r2SCAN run on ordered Sc0.375Ga0.125Al0.5N (space group #8), -1% biaxial strain in the (010) plane (remark: doubtful) finished: directional harmonic mean hole mass ⟨1/mh*⟩⁻¹ = 4.085 m_0
r2SCAN run on InCuF4 (space group #215), at 4 GPa finished: mean nearest-neighbour (NN) spacing = 1.953 Å
PBEsol run on TaCuAgLiTe4 (space group #16) finished: formation energy per atom = -0.3 eV per atom
PBEsol run on Cd2SrAs2 (space group #164) finished: volume = 25 Å3/atom
r2SCAN run on barium zinc tungstate (space group #225) finished: theoretical Eg^dir = 3.498 eV
PBEsol run on MgCd2HgTe4 (space group P3m1) finished: lowest zone-center optical phonon frequency (negative if imaginary) = 18.38 cm^-1
SevenNet-l3i5 (machine-learned potential) run on BaTi2GaO6 (space group Cm) finished: volume = 12 Å3/atom
LDA run on ordered Hf0.75Zr0.25O2 (space group #9) (remark: doubtful: it includes the strain energy of another functional's geometry) finished: energy relative to the ordered Pm structure = 0.194 meV atom⁻¹
PBEsol run on manganese(II) perrhenate (space group #164), +1% biaxial strain in the (0001) plane (remark: not the ground state) finished: maximum site-projected spin moment = 4.666 μ_B
LDA run on CoMn2Cr (space group #225), +0.8% biaxial strain in the (110) plane (remark: doubtful) finished: DOS within ~0.2 eV of EF = 0.617 states/eV per atom, average Fermi velocity = 2.746 10⁵ m/s, spin polarization near EF = 31.73 %, maximum site-projected spin moment = 2.027 μ_B, magnetocrystalline anisotropy energy (positive for an easy axis) = -0.002 meV atom⁻¹, E_MCA/V (easy axis positive) = -0.027 MJ/m³
r2SCAN run on Co8Ru4W2MoNb (space group #107), at 2.5 GPa finished: DOS within ~0.4 eV of EF = 0.775 states/eV per atom
MACE-MPA-0 (machine-learned potential) run on Fe2CoPt2Ni (space group P4mm) finished: formation energy per atom = -0.1 eV per atom
r2SCAN run on CuCoLa2Ge2 (space group #187) finished: volume = 22 Å3/atom
r2SCAN run on Ir2NpSi2 (space group #129) (remark: not the ground state) finished: net magnetization = 0.7 μB per atom
PET-OMAD-S (machine-learned potential) run on Mo8Cu (space group #139), +1% uniaxial strain along [110] finished: volume = 15 Å3/atom
PBEsol run on titanium dioxide-B, +1% uniaxial strain along [100] finished: volume = 12 Å3/atom [observed: unstrained TiO2 (P42/mnm): volume = 10.41 Å³/atom (diffraction)]
HSE06 run on Rb4AuI2Cl (space group P2/m) finished: theoretical band-gap energy = 3.9 eV
PET-OMAD-S (machine-learned potential) run on Al4Pd5Mg (space group #123) (remark: without LO-TO splitting) finished: maximum zone-center phonon frequency (no LO-TO splitting) = 320 cm^-1
PBEsol run on AlMnRuZr (space group #216), -1.6% uniaxial strain along [001] finished: D_calc = 7.755 g/cm^3, mean nearest-neighbour (NN) spacing = 2.672 Å, minimum distance from Al to its nearest neighbors = 2.672 Å, largest Al–ligand distance in the first coordination shell = 2.672 Å, mean transverse normal strain = 0.554 %
MACE-MPA-0 (machine-learned potential) run on Sn2Si4C3Ge3 (space group #25) finished: bulk modulus K = 98 GPa
PBEsol run on NbBaP2O8 (space group #164) (remark: doubtful: a missing or small moment may come from starting with too little spin, or none) finished: DOS within ~0.4 eV of EF = 0.361 states/eV per atom
PBEsol run on Sn2BiNaO6 (space group #123) (remark: doubtful) finished: directional harmonic mean hole mass ⟨1/mh*⟩⁻¹ = 1.570 m_0
PBEsol run on Cu7Ge (space group Fm-3m) finished: bulk modulus K = 155 GPa
vdW-DF3-opt1 run on V2GaC (space group R-3m) finished: theoretical band-gap energy = 0.0 eV
rVV10 run on CBr3F3Ge (space group #12) finished: volume = 24 Å3/atom
PBEsol run on hexagonal diamond silicon (space group #194), -1.2% biaxial strain in the (11-20) plane finished: strain energy = 3.900 meV atom⁻¹, average in-plane stress (σxx + σyy)/2 (tensile > 0) = -2.616 GPa
PBEsol run on ZnTiLa2As2O2 (space group #115), +0.75% uniaxial strain along [100] finished: DOS within ~0.2 eV of EF = 0.533 states/eV per atom, strain energy = 0.446 meV atom⁻¹, uniaxial normal stress (compression negative) = 0.964 GPa
PBEsol run on Pd2SmLiP2 (space group #164) finished: net magnetization = 0.9 μB per atom
PBEsol run on NbHfSiGe (space group #11) finished: volume = 17 Å3/atom
HSE06 run on CuPN2 (space group I-42d), -1.6% uniaxial strain along [001] finished: theoretical band-gap energy = 3.3 eV
r2SCAN run on RhYC (space group #131) finished: formation energy per atom = -0.6 eV per atom
SevenNet-0 (machine-learned potential) run on Lu2SSe2 (space group #71), -1% uniaxial strain along [001] finished: strain energy = 0.471 meV atom⁻¹, uniaxial normal stress (compression negative) = -0.562 GPa